NaTaSO₂ [P4/mmm], +2% isotropic strain within the (110) plane; DFT (LDA) (remark: doubtful); harmonic average of the effective mass of holes over crystal directions: 0.409 m₀
CuGaSSe [I212121]; SevenNet-0 (machine-learned potential); formation enthalpy: -0.5 eV atom⁻¹
Sc₂AlN₃ [I4/mmm], -2.4% isotropic strain within the (110) plane; DFT (LDA); strain energy: 20.80 meV atom⁻¹; mean in-plane stress (negative in compression): -14.20 GPa
Cu₂FeSnSe₄ [I4̄2m]; PET-OMat-S (machine-learned potential) (remark: not the ground state); formation enthalpy: -0.2 eV atom⁻¹; vs lab value: formation enthalpy = -254 kJ/mol (298.15 K, calorimetry of direct synthesis from the elements)
delta-Pd₂Al₃, -1.5% isotropic strain within the (112̄0) plane; MEAM (force field); atomic volume: 15 Å³ per atom
AlSb; DFT (PBEsol); calculated minimum direct band gap: 1.501 eV; vs lab value: smallest direct gap = 2.3 eV (zincblende, 0 K, at zone centre)
alpha-cristobalite SiO₂ [P4₁2₁2], +2.4% axial strain along [100] at fixed cross-section; DFT (PBEsol); static relative permittivity: 4; vs lab value: unstrained SiO2 (cristobalite, P41212): static permittivity = 3.81 (ceramic, microwave frequency)
WNiAl2 [Fm-3m], on the lattice of NbNiAl2; DFT (PBE); magnetization M: 0.0 μB/atom
Na₃FeO₄ [Pmn2₁], +1.6% biaxial strain parallel to (001), zero out-of-plane strain; DFT (PBE); maximum atom-resolved spin moment: 2.105 μ_B
Pb₂In [I4/mmm]; PBE+D3(BJ) (remark: without LO-TO splitting); highest Γ-point phonon frequency: 83 cm⁻¹
MoSi₂C₃ [P3m1]; DFT (PBE); formation enthalpy: 0.0 eV atom⁻¹
PtNiSi [P63/mmc]; rSCAN (remark: doubtful: it includes the strain energy of another functional's geometry); formation enthalpy: -0.4 eV atom⁻¹
Al₂PAs [Cm], +0.5% [100] uniaxial strain; MACE-MPA-0+D3(BJ) (machine-learned potential); atomic volume: 21 Å³ per atom
BaSrTi₂O₆ [I4mm], -2.4% isotropic strain within the (001) plane; rigid-ion Morse (force field) (remark: doubtful); atomic volume: 12 Å³ per atom
Mn₂Pd₃Ag₃ [I4mm]; DFT (PBE); atomic volume: 16 Å³ per atom
In₂Ga₂SSe₃ [P3m1]; PBE+D3(BJ); lattice constant a: 3.843 Å; c: 16.25 Å; mass per unit volume: 5.097 g cm⁻³; mean nearest-neighbour distance: 2.540 Å; shortest Se–X distance (X in the first shell): 2.500 Å; distance from selenium to the furthest atom in its first coordination sphere: 2.619 Å
BiScO₃ [R3c]; DFT (PBE); atomic volume: 14 Å³ per atom; vs lab value: BiScO3 (C2): volume = 13.73 Å³/atom (diffraction)
Tl₂MgZnH₆ [Fm3̄m], +2.4% biaxial strain parallel to (110), zero out-of-plane strain; DFT (PBE); strain energy: 4.744 meV atom⁻¹; mean in-plane stress (negative in compression): 2.317 GPa
AgInPCl [P6̄m2], P = 4 GPa; DFT (PBE); dilatation ΔV/V: -8.027 %
Te₃Cl₂ [P2₁/c]; PBE+D3(BJ) (remark: doubtful); harmonic average of the effective mass of holes over crystal directions: 1.786 m₀
TmMnAl₉ [P6₃/mmc]; DFT (PBE); lattice constant a: 7.333 Å; c: 8.258 Å
HfZrTi₂O₈ [C222], +3% [010] uniaxial strain; mBJ (remark: doubtful); harmonic average of the effective mass of holes over crystal directions: 4.118 m₀
cubic perovskite SrRuO₃; PW91; N(E) within ~0.2 eV of EF: 0.565 states/eV per atom; spin polarisation in the vicinity of the Fermi level: 4.28 %; maximum atom-resolved spin moment: 0.886 μ_B; vs lab value: SrRuO3 (perovskite, Pnma): ordered moment = 1.4 μB (for Ru, neutron diffraction)
Mo₂S₃Se, atomically thin sheet; DFT (PBE) (remark: doubtful); electron affinity χ: 4.0 eV
AlB₂ [P6/mmm]; DFT (LDA); Fermi-level density of states: 0.119 states/eV per atom
CeH₃O₃ [P6₃/m]; HSEsol; magnetization M: 0.1 μB/atom
In₅AlP₆ [Cm], +1.5% [001] uniaxial strain; DFT (PBEsol); effective mass of electrons: 0.07 m₀
rock salt ScN, +3% biaxial strain parallel to (001), zero out-of-plane strain; DFT (PBE) (remark: without LO-TO splitting); highest Γ-point phonon frequency: 286 cm⁻¹; vs lab value: ScN (Fm-3m): highest zone-centre phonon = 340.7 cm⁻¹ (film, spectroscopic ellipsometry)
Sb₂TeSe [P3m1]; DFT (LDA); atomic volume: 29 Å³ per atom
WMoSe₄ [P6̄m2], +2% biaxial strain parallel to (0001), zero out-of-plane strain; rev-vdW-DF2; mean nearest-neighbour distance: 2.557 Å; shortest Mo–X distance (X in the first shell): 2.554 Å; distance from molybdenum to the furthest atom in its first coordination sphere: 2.554 Å
hcp Ir [P6₃/mmc], P = 10 GPa; GFN1-xTB (tight binding); atomic volume: 15 Å³ per atom; vs lab value: Ir (Fm-3m) at ambient pressure: volume = 14.15 Å³/atom (diffraction)
Th2S3-type Ti₂O₃; MACE-MPA-0 (machine-learned potential); atomic volume: 9 Å³ per atom; vs lab value: Ti2O3 (R-3c): volume = 10.44 Å³/atom (diffraction)